compound, symmetry, case, theory, average volume per atom [Å3/atom], experiment
BaZrTi₂O₇, "C2, no. 5", -, SCAN+rVV10, 15.1, -
ZrMoSi, "I4/mmm, no. 139", -, TM, 17.0, -
WRuIr₂O₈, "Cmm2, no. 35", +1% axial strain in the [100] direction, DFT-LDA, 10.6, -
Mn₂Pd₃, "I4/mmm, no. 139", FM configuration, r2SCAN meta-GGA, 15.1, -
elemental fluorine, "I4/m, no. 87", at 2 GPa, PET-OMat-S+D3(BJ) (machine-learned potential), 13.8, -
copper cadmium tin sulphide, "P1, no. 1", -, r2SCAN meta-GGA, 21.4, -
C₁₆H₄Cl₄N₄, "P1̄, no. 2", (010)-plane biaxial strain: +1%, rVV10, 12.5, "unstrained C16H4Cl4N4 (P-1): volume = 12.89 Å³/atom (296 K, diffraction)"
Hf₄N₃, "C2/m, no. 12", (001)-plane biaxial strain: -3%, PET-OMAD-S (machine-learned potential), 12.5, -
Rb₂MgIBr₃, "Immm, no. 71", -, HSE06 hybrid DFT, 38.1, -
C7BrF4N, Pna21, at 4 GPa, HSE06+D3, 11.9, "C7BrF4N (Pna21) at ambient pressure: volume = 14.34 Å³/atom (180 K, diffraction)"
ordered ZrSTe₀.₅Se₀.₅, "Pmc2₁, no. 26", -, r2SCAN+D3(BJ), 26.2, -
triiron silicide, "Fm3̄m, no. 225", -, SCAN+rVV10, 10.9, volume = 11.34 Å³/atom (diffraction)
Cs₅AuO₂Te, "P4/mmm, no. 123", -1.5% axial strain in the [001] direction, r2SCAN meta-GGA, 39.0, -
MoSnPtTe₆, "Cm, no. 8", -, MACE-MPA-0 (machine-learned potential), 28.9, -
TiNb₅NiPt, "Pmm2, no. 25", (100)-plane biaxial strain: +0.75%, HSE06 hybrid DFT, 16.6, -
Fe₂PdNi₆, "C2/m, no. 12", -, EAM (force field), 11.6, -
Sc₂In₂Al₃N₇, "Cm, no. 8", -2.4% axial strain in the [010] direction, r2SCAN meta-GGA, 10.5, -
In₃Al₂N₄As, "Imm2, no. 44", -, GAM, 16.2, -
YScO4, Cm, -0.5% biaxial strain in the (001) plane, r2SCAN meta-GGA, 11.7, -
NiAgCu5, R3m, +2% biaxial strain in the (0001) plane, DFT (PBEsol), 12.3, -
Pb₅SnS₆, "P2/m, no. 10", at 1.5 GPa, PET-MAD-S 1.6 (machine-learned potential), 25.8, -
C₅H₈Cl₈V₂O₅, "P2₁/c, no. 14", -, rVV10, 14.9, -
Ba₂RuCoO₆, "Fm3̄m, no. 225", -, SevenNet-0 (machine-learned potential), 13.5, -
Ba₂LuBiO₆, "C2/m, no. 12", -, BEEF-vdW, 16.1, -